According to vdW-DF3-opt1, Cs2NbO3F (I4mm) has a hole mass (harmonic mean over directions) of 1.690 m_e.
According to MACE-MPA-0 (machine-learned potential), the Cu-Ga-Al compound Cu3Ga2Al (P4/mmm) has an elastic constant C11 of 82.47 GPa, an elastic constant C12 of 98.87 GPa, an elastic constant C13 of 77.50 GPa, an elastic constant C33 of 159.2 GPa and an elastic constant C44 of 41.52 GPa.
At the PET-OMAD-S (machine-learned potential) level, the Au-Cd compound Au2Cd (Immm) (remark: without LO-TO splitting) shows a top optical phonon of 132 cm-1.
At the TM level, TiFeCo3Au (R3m) (remark: doubtful) shows a net moment of 1.01 μB/atom.
At the rev-vdW-DF2 level, Rh3CuTi4 (P4/mmm) shows a volume of 14.6 Å³/atom.
According to r2SCAN50, Rb2ThAu2Te4 (C2/m) (on the lattice of K2ThAu2Te4) has a calculated band gap of 3.21 eV.
According to PET-OMat-S (machine-learned potential), the Ca-Bi compound CaBi (P63/mmc) has a volume of 35.5 Å³/atom.
At the DFT-PBEsol level, YbNi2Si2 (ytterbium nickel silicide) (I4/mmm) (+0.75% equibiaxial strain in (100)) shows a density of states within about 0.2 eV of the Fermi level of 1.388 states/eV per atom, an energy relative to the unstrained cell of 1.116 meV/atom and a mean in-plane stress, positive in tension of 1.688 GPa.
At the SCAN level, the Ba-Hf-Ir-Al compound BaHfIrAl (F-43m) shows an onset of strong absorption (10 per μm) of 0.918 eV, a reflectance at 589 nm of 61.62 %, a refractive index at 589 nm of 4.632, an extinction coefficient at 589 nm of 4.069, a refractive index at 193 nm of 1.690 and an extinction coefficient at 193 nm of 2.534.
According to HSE12, B3AlP3As (Amm2) (4.5 GPa) has a calculated band gap of 0.66 eV.
At the DFT-r2SCAN level, Y2PdTe (yttrium palladium telluride) (R3m) shows a density of states within about 0.2 eV of the Fermi level of 0.363 states/eV per atom, a mean Fermi velocity of 3.420 10⁵ m/s, a Drude plasma energy (mean over directions) of 2.273 eV, a Drude plasma energy (in the basal plane) of 2.350 eV, a Drude plasma energy (along c) of 2.111 eV and a resistivity times mean free path, ρλ (mean over directions) of 42.35 10⁻¹⁶ Ω m².
According to WC, rhombohedral LaAlO3 (-1% axial strain in the [11-20] direction) has a calculated band gap of 3.39 eV. When unstrained LaAlO3 (perovskite, R-3c) is measured, the band gap is 5.6 eV.
At the DFT-r2SCAN level, ZrRuNiSi2 (I-4m2) shows a resistivity times mean free path, ρλ (along c) of 9.021 10⁻¹⁶ Ω m².
At the DFT-HSE06 level, Cu2GeS3 (Imm2) (+1.2% uniaxial strain along [001]) (remark: doubtful) shows a calculated band gap of 0.77 eV. Experimentally, unstrained Cu2GeS3 (Cc) has a band gap of 1.59 eV (exciton photoluminescence).
According to DFT-HSE06, Ba2ZrTiN4 (P4mm) (+2.4% biaxial strain in the (001) plane) has a calculated smallest direct gap of 1.953 eV, an energy relative to the unstrained cell of 13.04 meV/atom and a mean in-plane stress, positive in tension of 5.090 GPa.
At the DFT (LDA) level, trigonal Se (P3121) (-2% biaxial strain in the (0001) plane) shows a calculated smallest direct gap of 0.734 eV. In experiments on unstrained Se (P3221), the smallest direct gap is 1.95 eV (at an unstated temperature).
According to optB88-vdW, Ta2WZrSe8 (P3m1) has a calculated band gap of 0.00 eV.
At the B1WC level, ordered InGa0.5Al0.5Sb0.5As2.5 (Cm) shows a calculated band gap of 0.79 eV.
At the DFT-PBEsol level, MgCd2SeTe2 (P3m1) (remark: doubtful) shows a static permittivity of 10.5.
At the SCAN+rVV10 level, 211 MAX phase V2AlC (+4.5% axial strain in the [1-100] direction) shows a volume of 12.0 Å³/atom.
According to DFT-PBEsol, Li2SiN2 (I4/mmm) has a density of 1.704 g/cm³, a mean distance to the nearest neighbour of 1.785 Å, a lattice constant a of 3.668 Å, a lattice constant c of 10.14 Å and a mean distance from the Si site to its 2 nearest neighbours of 1.604 Å.
At the HSE06+D3(BJ) level, InSe (indium selenide) (P-1) shows a volume of 25.0 Å³/atom.
At the r2SCAN+D3(BJ) level, CaSc2SnO6 (calcium scandium tin oxide) (R3) (with the lattice vectors of CaY2SnO6) shows a calculated smallest direct gap of 3.764 eV.
At the DFT-HSE06 level, the Y-Cu-Zn compound Y4CuZn (P4/mmm) (with the lattice vectors of Y4AgZn) shows a lowest optical phonon at the zone centre (negative if imaginary) of 54.44 cm⁻¹.